DFT results

La$_2$MgNi$_2$ in P4/mbm, (210) slab, no spin by r²SCAN → surface energy 0.99 J/m2
BaGd$_3$Pt$_4$ in Pmmn by r²SCAN → formation energy per atom -1.15 eV/atom
TbCuAs$_2$ in P4/nmm by r²SCAN → atomic volume 18.7 A^3/atom [experiment: volume 18.83 Å³/atom (293 K, diffraction)]
Y$_2$PoO$_2$ in I4/mmm by HSE06 → theoretical minimum direct band gap 2.40 eV, calculated density 7.04 g cm⁻³, energy above the lowest-energy combination of other phases -106 meV/atom
MoGeSi in P4/nmm by r²SCAN → formation energy per atom -0.27 eV/atom
MgAl2S4 in Pc by PBEsol → calculated density 2.25 g cm⁻³
Zr$_2$Ir$_2$Zn in Immm, (101) slab by r²SCAN → surface energy 1.83 J/m2
LiCuSe in P4/nmm by HSE06 → theoretical minimum direct band gap 2.02 eV